DFT (PBEsol) gives Gd₂Cu₂GeSn [P6̄m2, #187] an incompressibility of 85 GPa.

DFT (PBEsol) predicts that Al₅InP₆ [P3m1, #156] has an incompressibility of 83 GPa.

PET-OMat-S (machine-learned potential) predicts that YLiSSe [R3m, #160] has an incompressibility of 43 GPa.

DFT (PBEsol) gives TiZrHf₂O₈ [Cmm2, #35] an incompressibility of 223 GPa.

DFT (PBEsol) predicts that Rh3PtGa2 [P2/m] has an incompressibility of 236 GPa.

DFT (PBEsol) gives Rh₂ZrHfAs₂ [P4̄m2, #115] an incompressibility of 165 GPa.

HISS gives Cu₄PdCa [F4̄3m, #216] an incompressibility of 93 GPa.

WC gives AlGaLa [P6̄m2, #187] an incompressibility of 69 GPa.

DFT (PBEsol) gives Hg₃Se₂Te [Pmm2, #25] an incompressibility of 48 GPa.

SevenNet-0 (machine-learned potential) predicts that Ta5Cr [P-3m1] has an incompressibility of 187 GPa.

DFT (PBEsol) predicts that AlYSc₂O₆ [R3̄, #148] has an incompressibility of 157 GPa.

SevenNet-l3i5 (machine-learned potential) gives Mg₂Si₂PSbAs₂ [C2, #5] an incompressibility of 56 GPa.

GFN1-xTB (tight binding) gives CdBe₄Te₅ [I4̄m2, #119] an incompressibility of 76 GPa.

PET-OMAD-S (machine-learned potential) predicts that Zr8ZnCdGa2 [P422] has an incompressibility of 97 GPa.

DFT (PBEsol) gives WV₄Hf [F4̄3m, #216] an incompressibility of 203 GPa.

DFT (PBEsol) gives Cu₄MnMgSi₂S₈ [Pm, #6] an incompressibility of 85 GPa.

GFN1-xTB (tight binding) gives GaAl4P2As3 [I-4m2] an incompressibility of 68 GPa.

PET-OMat-S (machine-learned potential) predicts that Al₄GaN₂P₃ [I4̄m2, #119] has an incompressibility of 107 GPa.

HSE06 hybrid DFT predicts that AlTi₄N₂S [P6̄m2, #187] has an incompressibility of 180 GPa.

DFT (PBEsol) gives ZnY₂Si [Amm2, #38] an incompressibility of 78 GPa.

MACE-MPA-0 (machine-learned potential) predicts that Ti₂PbCaO₆ [Pmm2, #25] has an incompressibility of 78 GPa.

DFT (PBEsol) gives Sc₅P₄As [Immm, #71] an incompressibility of 102 GPa.

PET-OMat-S (machine-learned potential) gives Ca₄PCl₅ [C2/m, #12] an incompressibility of 22 GPa.

DFT (PBEsol) predicts that monoclinic hafnium(IV) oxide (under 2 GPa) has an incompressibility of 197 GPa. Measurements on HfO2 (P21/c) find a bulk modulus of 195 GPa (X-ray diffraction under pressure).